| crystal | space group | case | experimental value | functional | remark | result |
|---|---|---|---|---|---|---|
| RuCoPtSi6 | Imm2 | +0.75% biaxial strain in the (100) plane | - | PET-MAD-S 1.6 (machine-learned potential) | doubtful: it relaxed to a cell whose proportions differ from the given one's by over 8% | energy relative to the unstrained cell 0.709 meV/atom; mean in-plane stress, positive in tension 1.099 GPa |
| BaH₂ | P4₂/mnm | - | - | PBE | - | energy relative to the P63/mmc structure 131.1 meV/atom |
| FeS | Fm3̄m | - | FeS (P-62c): ordered moment = 3.21 μB (for Fe) | PBE | not the ground state | density of states within about 0.2 eV of the Fermi level 1.468 states/eV per atom; mean Fermi velocity 2.877 10⁵ m/s; spin polarisation near the Fermi level -68.49 %; largest spin moment on one atom 3.300 μB |
| VSeTe | P3̄m1 | P3̄m1 configuration, 25% heteroatomic pairs | - | r2SCAN | doubtful: it includes the strain energy of another functional's geometry | formation energy -0.6 eV per atom |
| MgZn₅Bi₄ | P4̄2m | - | - | revTPSS | doubtful | density of states within about 0.2 eV of the Fermi level 0.261 states/eV per atom |
| VFe₂Hf | Fm3̄m | - | - | PBEsol | - | lowest optical phonon at the zone centre (negative if imaginary) 209.4 cm⁻¹ |
| PbSnCl₄ | R3̄m | - | - | rev-vdW-DF2 | doubtful | lattice constant c 33.26 Å |
| WMo3Te8 | Pm | at 2 GPa | - | r2SCAN | - | density of states within about 0.4 eV of the Fermi level 0.309 states/eV per atom |
| Mg4SnSiO8 | F-43m | - | - | PBEsol+U | doubtful | hole mass (harmonic mean over directions) 3.397 m_e |
| CsPbI₃ | Pm3̄m | - | CsPbI3 (orthorhombic Pnma): bulk modulus = 27.7 GPa (298 K, synchrotron XRD) | PET-OMat-S (machine-learned potential) | - | bulk modulus 15 GPa |
| gamma′-TiNi₃ | - | - | - | EAM (force field) | - | longitudinal speed of sound in a polycrystal 5.385 km/s; transverse speed of sound in a polycrystal 2.806 km/s; elastic Debye temperature 406.1 K |
| Rb | Im3̄m | - | - | r2SCAN | - | density of states within about 0.2 eV of the Fermi level 0.827 states/eV per atom; mean Fermi velocity 8.178 10⁵ m/s |
| bcc Fe | Im-3m | - | volume = 11.73 Å³/atom (diffraction) | PBEsol | - | volume 11 Å³ per atom |
| YScGaN3 | Imm2 | at 5 GPa | - | GLLB-SC | - | hole mass (harmonic mean over directions) 0.546 m_e |
| HfWO₄ | P4/mmm | - | - | revPBE | - | density of states within about 0.2 eV of the Fermi level 0.681 states/eV per atom |
| Ta₃AlC₄ | Cmmm | - | - | PBEsol | - | density 12.04 g/cm³; mean distance to the nearest neighbour 2.187 Å; lattice constant a 6.215 Å; lattice constant b 8.820 Å; lattice constant c 3.109 Å; mean distance from the Al site to its 6 nearest neighbours 2.175 Å |